Task: estimate the PBEsol on HSE06 bands+SOC result for B3N2As (I-4m2) (+0.8% biaxial strain in the (001) plane).
Answer: electron mobility (directional average, 300 K) 514.6 cm²/Vs, mean μe in the strained plane at 300 K 714.6 cm²/Vs, 300 K electron mobility, perpendicular to the plane of strain 114.4 cm²/Vs, μh (300 K, directional average) 82.95 cm²/Vs, hole mobility at 300 K averaged over directions in the strained plane 118.3 cm²/Vs and hole mobility perpendicular to the strained plane at 300 K 12.17 cm²/Vs

Task: estimate the GGA-PBEsol result for PbS (No. 225) (on the lattice of PbSe).
Answer: isotropic Poisson ratio (VRH) 0.211, polycrystalline longitudinal sound velocity 3.253 km s⁻¹, S-wave velocity of the polycrystalline material 1.969 km s⁻¹ and Debye characteristic temperature from elastic data 212.5 K
When unstrained PbS (Fm-3m) is measured, the Poisson's ratio is 0.276 (isotropic average of measured elastic constants). When unstrained PbS (cubic, Fm-3m) is measured, the transverse speed of sound is 1840 m/s, or 1.84 km/s (298 K) and the Debye temperature is 227 K (single crystal). When unstrained PbS (galena, Fm-3m) is measured, the longitudinal speed of sound is 3.77 km/s.

Q: What does PBE+D3(BJ) give for CaGe (No. 63)?
A: The mean atomic volume is 24.1 Å^3/atom.

Task: estimate the GGA-PBEsol result for lonsdaleite-type Sn.
Answer: mean atomic volume 34.7 Å^3/atom
Experiment gives Sn (I41/amd) a volume of 27.06 Å³/atom (298 K, diffraction).

Q: What does PET-OMAD-S (machine-learned potential) give for GaAl2PSb2 (No. 156)?
A: The formation energy is -0.21 eV/atom.

Task: estimate the GGA-PBEsol result for layered LiCoO2 (No. 166) (at 6 GPa).
Answer: minimum optical phonon frequency ω_min at the Γ point (imaginary modes negative) 276.7 cm-1, average lattice thermal conductivity at 300 K 37.89 W/(m·K), lattice thermal conductivity perpendicular to the c axis at 300 K 51.42 W/(m·K), κL,c(300 K) 10.83 W/(m·K) and directionally averaged lattice thermal conductivity at 300 K without isotope scattering 38.68 W/(m·K)
In the lab, LiCoO2 (R-3m) at ambient pressure shows a thermal conductivity of 4 W/(m K) (polycrystal, 280 K, steady-state).

Q: What does GGA-PBEsol give for BSb (F-43m) (remark: without LO-TO splitting)?
A: The highest phonon wavenumber at q = 0 (without LO–TO splitting) is 599 cm-1.

Q: What does HSE03 give for InGaSbP3 (No. 156)?
A: The calculated band-gap energy is 0.00 eV.

Q: What does GGA-PBEsol give for NaFeAs (No. 129) (remark: without LO-TO splitting)?
A: The highest phonon wavenumber at q = 0 (without LO–TO splitting) is 313 cm-1.
Measurements on NaFeAs (P4/nmm) find a highest zone-centre phonon of 281 cm⁻¹ (single crystal, polarised Raman scattering).

Q: What does GGA-PBEsol give for Li6BiSb (No. 123) (1 + 1 superlattice)?
A: The formation energy is -0.61 eV/atom.

Q: What does GGA-PBE give for shandite-type Rh3Sn2S2?
A: The formation energy is -0.50 eV/atom.

Task: estimate the GGA-PBEsol result for TiSiC2 (No. 115).
Answer: minimum optical phonon frequency ω_min at the Γ point (imaginary modes negative) 255.4 cm-1, average lattice thermal conductivity at 300 K 80.74 W/(m·K), lattice thermal conductivity perpendicular to the c axis at 300 K 96.83 W/(m·K) and directionally averaged lattice thermal conductivity at 300 K without isotope scattering 87.56 W/(m·K)

Task: estimate the HSE06@PBE result for B3 BeS.
Answer: calculated minimum direct band gap 6.828 eV

Q: What does GGA-PBE give for Pd3Cu3Sn2 (No. 187) (on the lattice of Ni3Cu3Sn2)?
A: The D(E) averaged from about 0.2 eV below to about 0.2 eV above EF is 0.391 states/eV per atom.

Task: estimate the GGA-PBEsol result for BaPbMo2O8 (No. 82).
Answer: formation energy -2.26 eV/atom

Q: What does GGA-PBEsol give for LiGaSe2 (No. 122)?
A: The calculated minimum direct band gap is 2.118 eV.
When it is measured, the band gap is 3.4 eV (powder, optical band gap).